{"compound": "α-CV2(001) slab", "system": "d_slab = 12.5 Å", "method": "SevenNet-l3i5 (machine-learned potential)", "surface energy per unit area [J/m^2]": 3.65}
{"compound": "PPd2Sn", "space_group": "Pnma", "method": "r²SCAN", "length of lattice vector a [Å]": 13.80, "unit-cell edge length b [Å]": 3.739, "lattice constant c [Å]": 5.513}
{"compound": "Mo2O9Zn3", "space_group": "P2_1/m", "system": "P incorporated on the O sublattice (site 5 of 7), substitution level 1/36", "method": "PBEsol", "net spin magnetisation per cell [Bohr magnetons]": 1, "maximum local spin moment [Bohr magnetons]": 0.398}
{"compound": "rock-salt PbSe", "space_group": "Fm-3m", "method": "r²SCAN", "Hill shear modulus [GPa]": 29.53, "Hill Young's modulus EH [GPa]": 74.39, "elastic stiffness constant C11 [GPa]": 128.0, "elastic stiffness constant C12 [GPa]": 13.34, "elastic stiffness constant C44 [GPa]": 18.30, "Poisson's ratio from the Hill-averaged bulk and shear moduli": 0.260, "measured": "shear modulus = 25.4 GPa, Young's modulus = 64.8 GPa, C11 = 124 GPa (cubic), C12 = 19.3 GPa (300 K), C44 = 15.9 GPa (rock salt, 298 K), Poisson's ratio = 0.27 (polycrystal, PECS sintered)"}
{"compound": "Al4Ru5Ti(110) slab", "space_group": "P4/mmm", "system": "d_slab = 4.2 Å", "method": "HSE06", "computed band gap [eV]": 0.00}
{"compound": "BiI", "space_group": "P-1", "system": "neutral vacancy on the I sublattice (site 3 of 4), simulation box of 32 atoms", "method": "r2SCAN+rVV10", "net spin magnetisation per cell [Bohr magnetons]": 1, "maximum local spin moment [Bohr magnetons]": 0.400}
{"compound": "AuIr2Ta2", "space_group": "P4/mbm", "method": "r2SCAN+D3(BJ)-ATM", "density of states within about 0.4 eV of the Fermi energy [states/eV per atom]": 0.555}
{"compound": "filled skutterudite Fe4P12Y", "system": "Se incorporated on the P sublattice, 8.33% Se-doped", "method": "BEEF-vdW", "remark": "doubtful: the average over energy may be far from the value at the Fermi level itself, and can even change the other way", "density of states within about 0.4 eV of the Fermi energy [states/eV per atom]": 0.143}
{"compound": "Mg2Cd3S5", "space_group": "R3m", "system": "Li substituting for Mg (site 1 of 2), 1 in 8", "method": "vdW-DF3-opt1", "substitutional energy [eV]": 1.94}
{"compound": "Ti3Mo2Pt", "space_group": "Cmmm", "method": "HSE06", "remark": "doubtful: it includes the strain energy of another functional's geometry", "ΔEf [eV per atom]": -0.48}
{"compound": "CuGeO3", "system": "neutral vacancy on the Ge sublattice in a sheet, simulation box of 30 atoms", "method": "PBEsol", "remark": "not the ground state; doubtful", "conduction band minimum below the vacuum level [eV]": 6.49}
{"compound": "GdNbO4", "space_group": "I41/a", "system": "(101) surface, 9.4 Å film", "method": "HSE06", "ionization potential [eV]": 6.31}
{"compound": "AgAu4Pt", "space_group": "Cmc2_1", "system": "neutral Ag antisite on the Au site (next to 3 Ag, 7 Au and 2 Pt), relative to the pure elements, supercell of 36 atoms", "method": "r²SCAN", "energy of formation [eV]": -0.10}
{"compound": "Cu4Mg5Rh", "space_group": "P4/mmm", "system": "neutral vacancy on the Mg sublattice (site 3 of 3), relative to the pure elements, supercell of 40 atoms", "method": "SevenNet-0 (machine-learned potential)", "energy of formation [eV]": 2.32}
{"compound": "Br3FrRb2", "space_group": "P-3m1", "system": "neutral vacancy on the Fr sublattice, simulation box of 24 atoms", "method": "LDA", "remark": "doubtful: the moment doesn't fit the electron count, so bands are partly filled on this k-mesh", "net spin magnetisation per cell [Bohr magnetons]": 0.759, "maximum local spin moment [Bohr magnetons]": 0.088}
{"compound": "P2SbSr4", "space_group": "I-42d", "system": "neutral Sb antisite on the P site, relative to the pure elements, supercell of 28 atoms", "method": "HSE06", "remark": "doubtful: it includes the strain energy of another functional's geometry", "energy of formation [eV]": -0.15}